[HSE12s] TaSi2C3 (Cmc21), (010) surface, 8.5 Å film: calculated band gap = 0.00 eV
[HSE06] Y4BS3 (Cmmm): calculated band gap = 0.00 eV
[PBEsol] BaRu2As2, (101) film, about 8 Å thick (on the ordered crystal's own axes): work function = 4.23 eV
[SCAN+rVV10] Co₂NiCu₃ (P3m1) (remark: doubtful: it includes the strain energy of another functional's geometry): formation energy = 0.07 eV/atom
[LDA] In6P2As3Sb (P2/m): density of states within about 0.4 eV of the Fermi level = 0.475 states/eV per atom
[r²SCAN+rVV10] Sc₅Sn₃ (P6₃/mcm), Ge_Sn defect, with 8.33% germanium: density of states within about 0.4 eV of the Fermi level = 0.652 states/eV per atom
[Stillinger-Weber (force field)] Hg₃S₂Te (Cc), (010) surface plane, 19.4 Å thick: surface energy = 0.54 J/m2
[PET-MAD-S 1.6+D3(BJ) (machine-learned potential)] Cu2SiS3 (Cmc21): volume = 17.2 Å³/atom
[r²SCAN+SOC] BaTlSb (P6₃mc), (112̄0) surface plane, 9.7 Å thick (remark: doubtful: it includes the strain energy of another functional's geometry): surface energy = 0.44 J/m2
[r²SCAN+SOC] BaSrAgSb (F4̄3m), Pb_Sb defect, 1 in every 8 substituted (remark: doubtful): substitution energy = 1.08 eV
[LDA] InGa4N5 (Cm), neutral N vacancy (site 4 of 5), 30-atom cell, from the pure elements (remark: doubtful: it includes the strain energy of another functional's geometry): formation energy = 2.88 eV
[PET-OMAD-S (machine-learned potential)] PdNb₂S₆ (C2/m), W_Nb defect, 1 in every 6 substituted (remark: doubtful: it includes the strain energy of another functional's geometry): substitution energy = 1.27 eV
[PBEsol] Rb₂Tl₄TaNbSe₈ (P4̄2m): hole mass (harmonic mean over directions) = 0.519 m_e, highest zone-centre vibration of the computed cell = 315.9 cm⁻¹, median energy of the optical transitions = 4.096 eV
[r²SCAN+D3(BJ)] BaMg₂O₃ (Immm), (100) surface plane, 5.3 Å thick: electron affinity = 1.71 eV
[vdW-DF2] TiWMo₂Se₄Te₄ (Cm): formation energy = -0.36 eV/atom
[r²SCAN] Ba₂Bi₂S₅ (C2/m), Hᵢ (q = 0) defect, 36-atom cell, μi = μi(pure element): formation energy = 1.25 eV
[r²SCAN] MgPd₅Zn₂ (I4/mmm): density of states within about 0.2 eV of the Fermi level = 0.205 states/eV per atom
[PBEsol] CsMgTlTe₂ (C2/m): lattice constant a = 18.93 Å, lattice constant b = 4.679 Å, lattice constant c = 10.12 Å, density = 5.250 g/cm³, mean distance to the nearest neighbour = 3.065 Å, β of the conventional cell = 119.4 °
[r²SCAN] Ti₃GaAl₂ (C2/m): lattice constant a = 8.992 Å, lattice constant b = 3.959 Å, lattice constant c = 5.657 Å, density = 4.671 g/cm³, mean distance to the nearest neighbour = 2.797 Å, β of the conventional cell = 109.3 °
[PBEsol] Mg₃HfAu₄ (P4/mmm), (110) surface plane, 9.1 Å thick: work function = 4.12 eV
[HSE06] Rb₂MnF₅ (P4/mmm): calculated widest gap near the Fermi level = 4.133 eV, calculated gap between filled and empty levels = 4.133 eV, largest spin moment on one atom = 3.463 μB [expt.: ordered moment = 3.3 μB (for Mn, neutron powder diffraction)]
[PBEsol] AgAu₃Sn₄Sb₄ (P4̄3m): shear modulus (Hill average) = 7.98 GPa, Young's modulus (Hill average) = 23.12 GPa, highest zone-centre vibration of the computed cell = 128.8 cm⁻¹, energy of mixing from AgSnSb and AuSnSb in the F-43m structure = 0.503 meV/atom, Poisson's ratio (Hill average) = 0.448, longitudinal speed of sound in a polycrystal = 3.068 km/s
[HSE06] Ta₄AlB₁₀ (P6/mmm), Nb_Ta defect (site 1 of 2), with 8.33% niobium: density of states within about 0.4 eV of the Fermi level = 0.212 states/eV per atom
[rVV10] TiPt₂S₃Se₃ (Cm), Se_Pt (q = 0) defect (next to 3 S and 3 Se), 27-atom cell, μi = μi(pure element): formation energy = 1.65 eV